Within PBE, a sheet of NbSe2 (+1% uniaxial strain along a shortest lattice vector) is found to have a workfunction of 5.55 eV.
La2Ir2Ga3Sb3 [Cm] (+2% biaxial strain in the (001) plane) was studied in PET-MAD-S 1.6 (machine-learned potential), where its strain energy equals 7.067 meV per atom and its average in-plane stress (tensile positive) equals 2.449 GPa.
Within PET-OMat-S (machine-learned potential), HfPtSi2 [Pmc21] (-2.4% biaxial strain in the (010) plane) is found to have a cell volume per atom of 16.2 Å³ per atom.
Within PBEsol, AlB2-type ScB$_2$ (under uniaxial strain of -1.5% in the [1$\bar{1}$00] direction) is found to have a cell volume per atom of 9.7 Å³ per atom. Experimentally, unstrained ScB2 (P6/mmm) has a volume of 10.08 Å³/atom (diffraction).
alpha-NaFeO2-type NiLiO$_2$ (+1.5% equibiaxial strain in (0001), other strain components zero) was studied in PW91 (remark: doubtful: the average over energy may be far from the value at the Fermi level itself, and can even change the other way), where its electronic density of states near the Fermi level (within about 0.2 eV) equals 0.592 states/eV per atom.
NbVC$_2$ [P4/mmm] (lattice parameters set to TaNbC$_2$ values) was studied in PBE, where its Debye temperature from elastic wave velocities equals 741.9 K.
Within r²SCAN+SOC, Ta$_3$C$_2$Si [P6$_3$/mmc] (-1.5% equibiaxial strain in (0001), other strain components zero) is found to have an electronic density of states near the Fermi level (within about 0.4 eV) of 0.416 states/eV per atom.
Within CHGNet 0.3.0+D3(BJ) (machine-learned potential), 1T-HfSe$_2$ ((0001) biaxial strain, ε = +1.5%) (remark: without LO-TO splitting) is found to have a top zone-centre optical mode of 208 1/cm.
InGaSb2 [P3m1] (-1% uniaxial strain along [1-100]) was studied in PBE, where its cell volume per atom equals 33.1 Å³ per atom.
Within PBEsol, MgCdSSe [Pmm2] (-3% biaxial strain in the (001) plane) (remark: without LO-TO splitting) is found to have a top zone-centre optical mode of 335 1/cm.
ordered Rb$_{0.6}$Na$_{0.4}$Br [I4/mmm] was studied in r²SCAN+D3(BJ), where its computed band-gap energy equals 4.62 eV.
ZnMnTe$_2$ [R3m] was studied in LDA (remark: not the ground state), where its average v$_F$ equals 2.170 10⁵ m/s, its spin polarization near the Fermi level equals -45.07 % and its highest spin moment of any atom equals 3.993 μB.
Within HSE06@PBE, ordered Ga$_{0.75}$Al$_{0.25}$P [P3m1] is found to have a computed minimum direct band gap of 2.325 eV.
Within PBEsol, GaCuSTe [R3m] is found to have a cell volume per atom of 22.3 Å³ per atom.
Within MACE-MPA-0+D3(BJ) (machine-learned potential), CuLiO [I4/mmm] is found to have a heat of formation of -1.29 eV per atom. In experiments on it, the formation enthalpy is -391.9 kJ/mol, or -1.354 eV/atom (powder, 298 K, oxide melt drop solution calorimetry).
Sn$_2$Ag$_2$Au [Aea2] was studied in PBEsol, where its a-axis length equals 7.289 Å, its cell parameter along the b axis equals 6.202 Å, its unit cell dimension c equals 9.430 Å, its mass density equals 10.13 g/cm3 and its average nearest-neighbor distance equals 2.762 Å.